Calculated properties

cubic BAs (space group F-43m) was studied in DFT (PBEsol) (remark: without LO-TO splitting), where its highest optical phonon frequency at Γ equals 693 cm-1. Experiment gives it a highest zone-centre phonon of 698 cm⁻¹ (zinc blende, single crystal, 294 K, Raman spectroscopy).

Within DFT (r2SCAN), rhombohedral Lu2O3 (lutetium sesquioxide) (space group No. 167) is found to have a density of 9.628 g/cm³, a mean NN distance of 2.190 Å, a cell parameter a of 5.652 Å, a cell parameter along the c axis of 14.89 Å and an average distance from the O site to its 4 nearest neighbors of 2.248 Å. In experiments on Lu2O3 (Ia-3), the density is 9.42 g/cm³ (theoretical density).

cubic SiSn (space group No. 225) (+0.75% biaxial strain in the (001) plane) was studied in MACE-MPA-0 (machine-learned potential) (remark: without LO-TO splitting), where its highest optical phonon frequency at Γ equals 181 cm-1.

Within DFT (PBEsol), tetragonal K4PtNiH4 (space group No. 123) (-3% uniaxial strain along [110]) is found to have a cell parameter a of 3.974 Å, a cell parameter along the c axis of 12.05 Å, a density of 3.618 g/cm³, a mean NN distance of 2.068 Å, a shortest Ni–neighbor distance in the first coordination shell of 1.565 Å and a distance from Ni to its farthest first-shell neighbor of 1.565 Å.